Calculations on orthorhombic CrO3 (chromium oxide) (space group Ama2, No. 40) (under biaxial strain of +1.6% in the (010) plane) with DFT (LDA) (remark: doubtful) yield a directional harmonic mean hole mass ⟨1/m_h*⟩⁻¹ of 2.511 mₑ.
Experimentally, unstrained NaBr (Fm-3m) has a volume of 26.64 Å³/atom (diffraction). Calculations on rock-salt NaBr (space group Fm-3m) (+0.75% biaxial strain in the (111) plane) with PBE+SOC yield an atomic volume of 27.7 Å³/atom.